Computed values

| compound | symmetry | case | functional | remark | result | experiment |
|---|---|---|---|---|---|---|
| ordered In$_{0.25}$Al$_{0.75}$As | P$\bar{4}$3m | -1.6% uniaxial strain along [001] | PBEsol | - | calculated direct band gap 1.275 eV | - |
| LaYAl$_{2}$In$_{2}$ | P$\bar{3}$m1 | - | WC | - | density of states within about 0.2 eV of the Fermi energy 0.509 states/eV per atom | - |
| La$_{6}$Sb$_{3}$Se$_{2}$S | C2/m | -1.5% uniaxial strain along [010] | HSE06 | - | calculated E$_{g}$ 0.00 eV | - |
| ZnAg$_{3}$ | Pm$\bar{3}$m | - | HSE06 | - | density of states within about 0.2 eV of the Fermi energy 0.229 states/eV per atom; average Fermi velocity 14.79 10⁵ m/s | - |
| BaO$_{4}$IBr | Aea2 | - | SevenNet-l3i5 (machine-learned potential) | doubtful: the cell is unstable against strain in DFT | B$_{0}$ 19 GPa | - |
| YPO$_{2}$F$_{2}$ | P$\bar{4}$m2 | - | SevenNet-0 (machine-learned potential) | - | average volume per atom 12.6 Å³ per atom | - |
| PbBiO$_{2}$F | P2$_{1}$/m | +0.75% uniaxial strain along [001] | PBEsol | - | average volume per atom 18.1 Å³ per atom | - |
| CaCuTeF | P4/nmm | - | GW (G0W0 from HSE06) | - | calculated E$_{g}$ 2.87 eV | - |
| InBPSb | Pmm2 | - | WC | - | density of states within about 0.2 eV of the Fermi energy 0.240 states/eV per atom | - |
| strontium hafnate | R$\bar{3}$ | - | PBEsol | - | lowest zone-centre optic mode frequency (negative when imaginary) 114.0 cm⁻¹; ⟨ε$_{∞}$⟩ 3.940; directionally averaged long-wavelength refractive index 1.985; n$_{e}$ − n$_{o}$ -0.098 | - |
| CsVOBr$_{3}$Cl | P1 | - | r2SCAN+rVV10 | doubtful | electron effective mass 3.83 m0 | - |
| TlGaSSe | C2/m | +1.5% uniaxial strain along [100] | LDA | - | calculated direct band gap 0.668 eV | - |
| ordered K$_{0.5}$Na$_{0.5}$Mg$_{0.25}$Zn$_{0.75}$P | Fmm2 | +1% uniaxial strain along [100] | HSE06 | without LO-TO splitting | ω$_{max}$(Γ) 338 cm⁻¹ | - |
| 8H-silicon carbide | - | - | GFN1-xTB (tight binding) | - | average volume per atom 11.3 Å³ per atom | volume = 10.34 Å³/atom (8-layer polytype, diffraction) |
| stannite Cu$_{2}$CdSiTe$_{4}$ | I$\bar{4}$2m | -3% uniaxial strain along [100], other dimensions held | PET-MAD-S 1.6 (machine-learned potential) | - | lowest zone-centre optic mode frequency (negative when imaginary) 41.66 cm⁻¹ | - |
| Zr$_{6}$PdIn | Pm$\bar{3}$ | - | HSE12 | without LO-TO splitting | ω$_{max}$(Γ) 249 cm⁻¹ | - |
| sodium arsenide | Pm$\bar{3}$m | - | HSE06 | - | ρ 1.347 g/cm3; average nearest-neighbour interatomic distance 2.809 Å; cell length a 5.618 Å; avg. NN distance at the Na site (2 neighbors) 2.809 Å | Na3As (P63/mmc): density = 2.36 g/cm³ |
| La$_{3}$CaAu | Pm$\bar{3}$m | - | vdW-DF-cx | - | average volume per atom 39.8 Å³ per atom | - |
| Na2Au2Se3S | Amm2 | - | WC | doubtful: it includes the strain energy of another functional's geometry | formation energy -0.45 eV atom⁻¹ | - |
| Li4NCl | R-3m | - | rev-vdW-DF2 | - | electron effective mass 0.40 m0 | - |
| YHfPtPd | F$\bar{4}$3m | - | MACE-MPA-0 (machine-learned potential) | without LO-TO splitting | ω$_{max}$(Γ) 160 cm⁻¹ | - |
| BaAg$_{2}$Sn$_{3}$ | P6/mmm | - | r2SCAN | - | formation energy -0.28 eV atom⁻¹ | - |
| ordered Zn$_{2}$PI$_{0.5}$Br$_{0.5}$ | I$\bar{4}$ | - | PET-OMAD-S (machine-learned potential) | - | average volume per atom 23.9 Å³ per atom | - |
| Ti4TaV3Mn2 | Amm2 | - | HSE06 | - | formation energy 0.25 eV atom⁻¹ | - |
| CuAl$_{3}$As$_{2}$Se$_{2}$ | P$\bar{4}$m2 | - | PET-OMat-S (machine-learned potential) | without LO-TO splitting | ω$_{max}$(Γ) 386 cm⁻¹ | - |
| LiMgSeI | R3m | - | PBEsol | - | formation energy -1.25 eV atom⁻¹ | - |
| Ra$_{2}$ScBiO$_{6}$ | Fm$\bar{3}$m | - | HSE06+BSE | - | binding energy of the lowest zero-momentum exciton 0.580 eV; refractive index n at 589 nm with electron-hole interaction 2.341 | - |
| CsScTe$_{2}$ | R$\bar{3}$m | - | LDA | - | calculated E$_{g}$ 0.74 eV | - |
| SrLiO$_{2}$ | P4/mmm | on the lattice of SrAgO2 | PBEsol | - | calculated E$_{g}$ 0.00 eV | - |
| BaCaMg | I4mm | - | WC | doubtful: it relaxed to a cell whose proportions differ from the given one's by over 8% | average volume per atom 38.1 Å³ per atom | - |
| WRuIr$_{2}$ | P4/mmm | - | PET-OMat-S (machine-learned potential) | - | lowest zone-centre optic mode frequency (negative when imaginary) 81.28 cm⁻¹ | - |
| IrPtSi$_{2}$ | Pmn2$_{1}$ | - | HSE06 | doubtful: it includes the strain energy of another functional's geometry | formation energy -0.90 eV atom⁻¹ | - |